Computed values

When WBiI (tungsten bismuth iodide) [P$\bar{6}$m2, hexagonal] (under 2 GPa pressure) is calculated with rev-vdW-DF2, the DOS within ~0.2 eV of E$_F$ is 0.918 states/eV per atom.
We ran r²SCAN+D3(BJ) on ε-SnCu$_3$ [Pmmn, orthorhombic] and found that its DOS within ~0.2 eV of E$_F$ is 0.255 states/eV per atom.
We ran LDA on NiCoGeSi [P4mm, tetragonal] (remark: doubtful) and found that its DOS within ~0.2 eV of E$_F$ is 0.492 states/eV per atom.
We ran PBE on In$_2$SSe$_2$ [P$\bar{6}$m2, hexagonal] (remark: doubtful) and found that its DOS within ~0.2 eV of E$_F$ is 0.085 states/eV per atom.
We ran vdW-DF2 on CrNbS2Se2 [P2/m] (+2.4% uniaxial strain along [010], other dimensions held) and found that its DOS within ~0.2 eV of E$_F$ is 0.375 states/eV per atom, its spin polarisation near the Fermi level is 23.31 % and its largest on-site spin moment is 2.719 μB.
When Cd7Sn [P4/mmm] (+3% shear strain between [001] and [100]) is calculated with PBEsol, the DOS within ~0.2 eV of E$_F$ is 0.358 states/eV per atom and the shear component of the stress tensor is -0.232 GPa.
When P$_4$As [I4/mmm, tetragonal] is calculated with LAK, the DOS within ~0.2 eV of E$_F$ is 0.332 states/eV per atom.
When Au2Ga2SSe3 [P3m1] (on the lattice of In2Ga2SSe3) is calculated with PBE+D3(BJ), the DOS within ~0.2 eV of E$_F$ is 0.553 states/eV per atom.
When MoC [F-43m] (on the lattice of TaC) is calculated with PBE, the DOS within ~0.2 eV of E$_F$ is 0.726 states/eV per atom.
We ran PBEsol on CoPdOSe [R3m, rhombohedral] (ε_[0001] = +1.5%, uniaxial) and found that its DOS within ~0.2 eV of E$_F$ is 0.802 states/eV per atom, its average Fermi velocity is 1.886 10⁵ m/s, its strain energy per atom is 2.987 meV/atom and its σ (uniaxial, tension positive) is 4.216 GPa.
When Ru2Ga3 [P63/mmc] is calculated with LAK, the DOS within ~0.2 eV of E$_F$ is 0.405 states/eV per atom.
We ran r2SCAN on intermetallic Co$_3$Pt$_3$Fe$_2$ [R3m, rhombohedral] and found that its DOS within ~0.2 eV of E$_F$ is 0.801 states/eV per atom, its spin polarisation near the Fermi level is -59.31 % and its largest on-site spin moment is 3.121 μB.
Measurements on Nb (Im-3m) find a plasma energy of 7.91 eV (from infrared Drude fit, optical) and a product of resistivity and mean free path of 3.7 10⁻¹⁶ Ω m² (the empirical constant of Goodman and Kuhn). We ran AM05 on Nb [Im-3m] and found that its DOS within ~0.2 eV of E$_F$ is 1.485 states/eV per atom, its average Fermi velocity is 5.710 10⁵ m/s, its directionally averaged bare plasma frequency is 9.413 eV and its orientationally averaged ρλ figure of merit is 3.847 10⁻¹⁶ Ω m².
We ran PBEsol on a 2D form of VOCl (-1% in-plane biaxial strain) and found that its DOS within ~0.2 eV of E$_F$ is 0.841 states/eV per atom, its spin polarisation near the Fermi level is 100 %, its largest on-site spin moment is 1.848 μB, its strain energy per atom is 2.330 meV/atom and its mean in-plane 2D stress (positive = tensile) is -1.462 N/m.
When WVCN [R3m, rhombohedral] (+2% axial strain along [0001] at fixed cross-section) is calculated with r2SCAN, the DOS within ~0.2 eV of E$_F$ is 0.415 states/eV per atom, the average Fermi velocity is 4.693 10⁵ m/s, the strain energy per atom is 5.031 meV/atom and the σ (uniaxial, tension positive) is 8.286 GPa.
When rock-salt YSe [Fm-3m] is calculated with r2SCAN, the DOS within ~0.2 eV of E$_F$ is 0.492 states/eV per atom and the average Fermi velocity is 8.554 10⁵ m/s.